DFT results

According to r2SCAN, SiRuGe (P4/nmm) has a volume of 15.1 Å3/atom.

In the lab, unstrained InN (P63mc) shows a volume of 15.39 Å³/atom (diffraction). At the PBE level, wurtzite indium nitride (-3% biaxial strain in the (0001) plane) shows a volume of 15.3 Å3/atom.

According to PET-OMAD-S (machine-learned potential), intermetallic RuIrNiAl$_{3}$ (P4mm) has a volume of 12.8 Å3/atom.

Experimentally, Os (P63/mmc) has a volume of 13.99 Å³/atom (diffraction). According to MACE-MPA-0 (machine-learned potential), Os (P63/mmc) has a volume of 14.2 Å3/atom.

Measurements on GeTe (Fm-3m) at ambient pressure find a volume of 27.16 Å³/atom (diffraction). According to r2SCAN, rhombohedral germanium telluride (at 3 GPa) has a volume of 25.8 Å3/atom.

At the PBEsol level, the lanthanum ruthenium silicide LaRu$_{2}$Si$_{2}$ (I4/mmm) shows a volume of 17.4 Å3/atom.

As measured, K (Im-3m) has a volume of 71.77 Å³/atom (66 K, diffraction). At the PBEsol level, K (Fm-3m) (remark: doubtful) shows a volume of 71.0 Å3/atom.

Measurements on unstrained SiO2 (P3221) find a volume of 12.58 Å³/atom (298 K, diffraction). According to PET-OMAD-S (machine-learned potential), beta-cristobalite silica (I$\bar{4}$2d) (-1.5% biaxial strain in the (001) plane) has a volume of 14.9 Å3/atom.

As measured, unstrained Li (P63/mmc) has a volume of 21.34 Å³/atom (78 K, diffraction). At the MEAM (force field) level, hcp lithium (P6$_{3}$/mmc) (-1.5% uniaxial strain along [0001]) shows a volume of 21.1 Å3/atom.

In the lab, BN (F-43m) at ambient pressure shows a volume of 5.91 Å³/atom (diffraction). According to WC, zinc-blende boron nitride (at 16 GPa) has a volume of 5.7 Å3/atom.

According to PET-MAD-S 1.6 (machine-learned potential), B3 aluminum phosphide (at 0.5 GPa) has a volume of 20.4 Å3/atom.

At the PET-OMAD-S (machine-learned potential) level, the gallium aluminum phosphide GaAlP$_{2}$ (P$\bar{4}$m2) shows a volume of 20.3 Å3/atom.

At the PBE level, the indium aluminum arsenide InAl$_{2}$As$_{3}$ (Imm2) shows a volume of 25.3 Å3/atom.

When Ag (Fm-3m) is measured, the volume is 17.05 Å³/atom (293 K, diffraction). According to LDA, 3C-silver has a volume of 16.1 Å3/atom.

At the PET-OMAD-S (machine-learned potential) level, AlGa$_{2}$P$_{2}$As (I$\bar{4}$m2) shows a volume of 21.1 Å3/atom.

When LuPO4 (I41/amd) at ambient pressure is measured, the volume is 11.45 Å³/atom (diffraction). According to PET-OMAD-S (machine-learned potential), xenotime-type lutetium phosphate (at 12 GPa) has a volume of 10.8 Å3/atom.

Measurements on NiB (Cmcm) at ambient pressure find a volume of 8.02 Å³/atom (diffraction). According to LDA, NiB (Cmcm) (at 9 GPa) has a volume of 7.4 Å3/atom.

At the PBEsol level, O3-sodium cobalt oxide (R$\bar{3}$m) (+1% biaxial strain in the (0001) plane) shows a volume of 9.5 Å3/atom.

According to PBE, intermetallic Ti$_{2}$Ag (I4/mmm) has a volume of 17.4 Å3/atom.

Measurements on CdCO3 (R-3c) at ambient pressure find a volume of 11.39 Å³/atom (diffraction). According to PBEsol, otavite (cadmium carbonate) (R$\bar{3}$c) (at 3 GPa) has a volume of 11.2 Å3/atom.

Experiment gives InP (F-43m) a volume of 25.27 Å³/atom (diffraction). According to LDA, zinc-blende indium phosphide (F$\bar{4}$3m) has a volume of 24.9 Å3/atom.

Experiment gives Rb2Se (Fm-3m) at ambient pressure a volume of 42.97 Å³/atom (diffraction). According to r2SCAN, cubic rubidium selenide (at 2 GPa) has a volume of 39.1 Å3/atom.

Experiment gives unstrained V (Im-3m) a volume of 13.82 Å³/atom (diffraction). According to r2SCAN, bcc vanadium (-0.5% biaxial strain in the (001) plane) has a volume of 13.2 Å3/atom.

At the PBEsol level, intermetallic ZrTaAl$_{2}$ (P4/mmm) shows a volume of 17.5 Å3/atom.

At the BLYP level, MoWC2 (P-6m2) shows a volume of 10.9 Å3/atom.

At the PBE+D4 level, intermetallic Li$_{2}$AlZn (Pmma) (2 + 2 superlattice) shows a volume of 14.6 Å3/atom.

At the PBE level, CdHgTe2 (R3m) shows a volume of 36.6 Å3/atom.

At the LDA level, antifluorite rubidium telluride (Fm$\bar{3}$m) shows a volume of 47.0 Å3/atom.

At the PBEsol level, rock-salt SrTe (Fm-3m) shows a volume of 35.9 Å3/atom.

At the r²SCAN+SOC level, GaB2N2P (P3m1) shows a volume of 9.8 Å3/atom.

When MgAg (Pm-3m) is measured, the volume is 18.16 Å³/atom (diffraction). According to LDA, B2 MgAg (Pm-3m) has a volume of 16.9 Å3/atom.

As measured, BaSnO3 (Pm-3m) at ambient pressure has a volume of 13.87 Å³/atom (diffraction). According to PET-OMAD-S (machine-learned potential), cubic perovskite barium stannate (at 5 GPa) has a volume of 13.6 Å3/atom.